DFT results

| Formula | Symmetry | System | Theory | Result | experiment |
|---|---|---|---|---|---|
| ReB2 | R-3m | -1.6% biaxial strain in the (10-10) plane | DFT-PBEsol | lowest optical phonon at the zone centre (negative if imaginary) 88.59 cm⁻¹ | - |
| K3LuBi2O8 | P-3m1 | - | DFT-r2SCAN | lowest optical phonon at the zone centre (negative if imaginary) -77.88 cm⁻¹; mean electronic relative permittivity 3.780; long-wavelength refractive index (mean over directions) 1.944 | - |
| InGaAl2P4 | P-42m, no. 111 | - | DFT-r2SCAN | lowest optical phonon at the zone centre (negative if imaginary) 91.53 cm⁻¹ | - |
| TaV2W3 | Amm2, no. 38 | - | DFT-HSE06 | lowest optical phonon at the zone centre (negative if imaginary) 137.3 cm⁻¹ | - |
| LaLuCu2O2Se2 | P4mm | -2% biaxial strain in the (100) plane | DFT-r2SCAN | lowest optical phonon at the zone centre (negative if imaginary) 52.06 cm⁻¹; mean electronic relative permittivity 7.379; long-wavelength refractive index (mean over directions) 2.716 | - |
| HfZr2S4Se2 | P-3m1, no. 164 | - | HSE06+D3(BJ) | lowest optical phonon at the zone centre (negative if imaginary) 25.93 cm⁻¹ | - |
| BaPt2Ni | R-3m, no. 166 | - | MACE-MPA-0 (machine-learned potential) | lowest optical phonon at the zone centre (negative if imaginary) 37.63 cm⁻¹ | - |
| scheelite-type strontium molybdate | - | - | DFT-r2SCAN | lowest optical phonon at the zone centre (negative if imaginary) 96.38 cm⁻¹; mean lattice thermal conductivity at 300 K 3.620 W/(m K); lattice thermal conductivity across the c axis at 300 K 3.804 W/(m K); lattice thermal conductivity along the c axis at 300 K 3.252 W/(m K); mean lattice thermal conductivity at 300 K with a single isotope of each element 3.669 W/(m K) | thermal conductivity = 4.2 W/(m K) (in the basal plane, 300 K), thermal conductivity = 4.04 W/(m K) (in the basal plane, 295 K, quoted from Flournoy and Brixner 1965), thermal conductivity = 4.2 W/(m K) (tetragonal, single crystal, along c, 300 K) |